With PBEsol, we obtain for SrSc2S3O (Cmc21) (+2.25% biaxial strain in the (001) plane, other dimensions held) a calculated band gap of 1.0 eV.

With PBEsol, we obtain for BaPb3 (R-3m) (+2.25% uniaxial strain along [0001]) a calculated band gap of 0.0 eV. When unstrained BaPb3 (R-3m) is measured, the band gap is 0 eV (a metal, no gap).